Simulation summary

Q: What does DFT (PBE) give for HfZr3O8 (I-42m)?
A: The lattice parameter a is 5.105 Å, the cell parameter along the c axis is 10.51 Å, the density is 7.033 g/cm3 and the average nearest-neighbour interatomic distance is 2.069 Å.

Q: What does hybrid DFT (HSE06) give for a 2D form of GeBiSbTe4 (uniaxial ΔL/L0 = -2% along the in-plane direction orthogonal to a shortest lattice vector) (remark: doubtful)?
A: The electron affinity χ is 4.8 eV.

Task: estimate the PET-OMAD-S (machine-learned potential) result for CdZnSe2 (P3m1).
Answer: volume 25 Å^3/atom

Task: estimate the optB88-vdW result for P2Se5 (Fdd2) (under biaxial strain of +2.4% in the (100) plane).
Answer: volume 30 Å^3/atom
Experimentally, unstrained P2Se5 (P21/c) has a volume of 26.97 Å³/atom (295 K, diffraction).

Task: estimate the DFT (r2SCAN) result for Sr3Si2Sb4 (C2/c).
Answer: volume 33 Å^3/atom

Q: What does AM05 give for FeCoNi2 (R-3m) (under biaxial strain of -1.5% in the (0001) plane)?
A: The net spin moment is 1.3 μB per atom.

Q: What does DFT (r2SCAN) give for Li12Mn4SO11 (Amm2) (remark: not the ground state)?
A: The maximum local spin moment is 3.062 μ_B.

Task: estimate the DFT (r2SCAN) result for SnSiO4 (P2) (+2% [010] uniaxial strain).
Answer: lattice parameter a 5.708 Å, cell length b 5.368 Å, cell parameter along the c axis 8.380 Å, density 4.130 g/cm3, average nearest-neighbour interatomic distance 1.713 Å and shortest bond length from Si to its first coordination sphere 1.619 Å

Q: What does GLLB-SC give for W2Mo2S3Se5 (P3m1) (-1% biaxial strain in the (0001) plane)?
A: The computed minimum direct band gap is 1.473 eV.

Task: estimate the PET-OMAD-S (machine-learned potential) result for InGaSc2N4 (P3m1) (lattice parameters set to InGaAl2N4 values) (remark: without LO-TO splitting).
Answer: ω_max(Γ) 785 1/cm

Q: What does MACE-MPA-0 (machine-learned potential) give for InGa3As3Bi (Amm2)?
A: The bulk modulus B is 49 GPa.

Task: estimate the GFN1-xTB (tight binding) result for Ti3ReS8 (P-6m2) (pressure: 0.5 GPa) (remark: doubtful: it relaxed to a cell whose proportions differ from the given one's by over 8%).
Answer: computed E_gap 0.0 eV

Q: What does vdW-DF give for SnNiTe2 (R-3m)?
A: The volume is 27 Å^3/atom.

Q: What does WC give for In4SeS3 (Pm) (+3.6% shear deformation between [001] and [010])?
A: The orientationally averaged effective hole mass (harmonic average) is 0.304 m_0.

Q: What does DFT (PBE) give for Mg3Y2Sb4 (P-43m)?
A: The CBM effective mass is 0.43 m_0.

Task: estimate the DFT (PBEsol) result for Ti3NbN4 (I4/mmm) (under biaxial strain of -0.5% in the (110) plane).
Answer: D(E) averaged from about 0.2 eV below to about 0.2 eV above EF 0.435 states/eV per atom

Task: estimate the MACE-MPA-0 (machine-learned potential) result for Hf2PtNiSn2 (R3m).
Answer: bulk modulus B 138 GPa

Task: estimate the DFT (LDA) result for VMoSe2Te2 (P3m1).
Answer: D(E) averaged from about 0.2 eV below to about 0.2 eV above EF 0.428 states/eV per atom, spin polarization around the Fermi energy -19.04 % and maximum local spin moment 0.562 μ_B

Q: What does DFT (LDA) give for GeSi3C3Sn (P3m1)?
A: The volume is 14 Å^3/atom.

Task: estimate the DFT (LDA) result for YGa2 (P6/mmm) (-3% [0001] uniaxial strain).
Answer: D(E) averaged from about 0.2 eV below to about 0.2 eV above EF 0.501 states/eV per atom, average vF 5.725 10⁵ m/s and stress along the uniaxial loading direction (positive for tension) -0.597 GPa

Task: estimate the optB88-vdW result for SnPtSe4 (P-3m1).
Answer: ΔHf -0.3 eV/atom

Q: What does WC give for marcasite-type RuTe2 (Pnnm)?
A: The computed E_gap is 0.3 eV.
In the lab, RuTe2 (Pa-3) shows a band gap of 0.39 eV (single crystal, optical absorption).

Task: estimate the PET-OMAD-S+D3(BJ) (machine-learned potential) result for SnWO5 (Pm) (+4.5% shear deformation between [001] and [010]).
Answer: shearing stress 1.989 GPa

Q: What does CHGNet 0.3.0 (machine-learned potential) give for 4H-Ge (P63/mmc) (under biaxial strain of +1.5% in the (0001) plane)?
A: The volume is 24 Å^3/atom.
When unstrained Ge (Fd-3m) is measured, the volume is 22.63 Å³/atom (298 K, diffraction).

Task: estimate the DFT (PBE) result for BaSrZrTiO6 (Pmm2) (-0.75% [001] uniaxial strain).
Answer: distance from barium to the furthest atom in its first coordination sphere 3.014 Å and mean lateral strain ε_lat 0.158 %

Q: What does Tersoff (force field) give for SiGe (Pm) (-1% [001] uniaxial strain)?
A: The frequency of the lowest Γ-point optical mode (negative values denote imaginary frequencies) is 113.9 1/cm.

Q: What does DFT (PBE) give for ScBiAl2O6 (R32)?
A: The CBM effective mass is 0.47 m_0.

Task: estimate the DFT (PBEsol) result for tetragonal ZrO2 (under biaxial strain of -1.5% in the (001) plane).
Answer: frequency of the lowest Γ-point optical mode (negative values denote imaginary frequencies) 145.1 1/cm, one-third of the trace of the high-frequency dielectric tensor 5.581, n_avg (long-wavelength limit, mean over directions) 2.362 and birefringence (ne − no) -0.089
In the lab, ZrO2 (tetragonal, P42/nmc) shows a refractive index of 2.05 (film, visible region, approximate). In the lab, unstrained ZrO2 (phase not stated) shows a size of the birefringence of 0.07. In the lab, unstrained ZrO2 (tetragonal, P42/nmc) shows an electronic permittivity of 4.9 (average over directions).

Q: What does GW (G0W0@PBE) give for zinc-blende AgI ((001) biaxial strain, ε∥ = +3%, ε⊥ = 0)?
A: The computed minimum direct band gap is 2.363 eV.
When unstrained AgI (zincblende, F-43m) is measured, the band gap is 2.8 eV.

Task: estimate the DFT (PBE) result for CrCoZnSi (F-43m) (at 6 GPa).
Answer: density of states at the Fermi level 0.506 states/eV per atom, average vF 3.121 10⁵ m/s, spin polarization around the Fermi energy 100 % and maximum local spin moment 2.199 μ_B

Task: estimate the DFT (PBEsol) result for BaAl2SnO6 (R32).
Answer: volume 11 Å^3/atom

Task: estimate the hybrid DFT (HSE06) result for Na2NiO2 (P-3m1).
Answer: net spin moment 0.3 μB per atom